DFT-r2SCAN run on tetragonal ZnCa2N2 in I4/mmm, neutral missing Zn atom, Zn-rich finished: ΔEf = 2.91 eV
DFT-r2SCAN run on rhombohedral Ga2SrBr6 in R3 finished: net magnetization = 0.00 μ_B/atom
DFT-r2SCAN run on orthorhombic IrZr23N12 in Pmm2 finished: net magnetization = 0.00 μ_B/atom
the study of a defect (r²SCAN+rVV10, against HSE06's band edges) run on tetragonal SnCd2GeAs4 in I-4, Fe at an interstitial site finished: defect formation energy E_f (EF at midgap, most favorable chemical potentials) = 1.72 eV, interstitial formation energy at mid-gap (elemental reference) = 1.60 eV
the study of adsorption in HSE06 (starting from r²SCAN's structures) run on trigonal CuNiSb2 in P-3m1, (10-10) slab finished: energy of hydrogen adsorption with the Heyd–Scuseria–Ernzerhof (HSE06) functional = 0.094 eV, E_ads of CO (HSE06) = -0.44 eV, HSE06 adsorption energy difference E_ads(H) − E_ads(CO) = 0.53 eV
DFT-r2SCAN run on Sc5Hf5Ge6 in Amm2 finished: volume per atom = 19.6 Å^3/atom
DFT-HSE06 run on orthorhombic GaMgAgSe3 in C222 finished: volume per atom = 25.5 Å^3/atom
DFT-r2SCAN run on orthorhombic TiB in Cmcm, no spin finished: volume per atom = 10.6 Å^3/atom; vs experiment: TiB (Pnma): volume 10.67 Å³/atom (diffraction)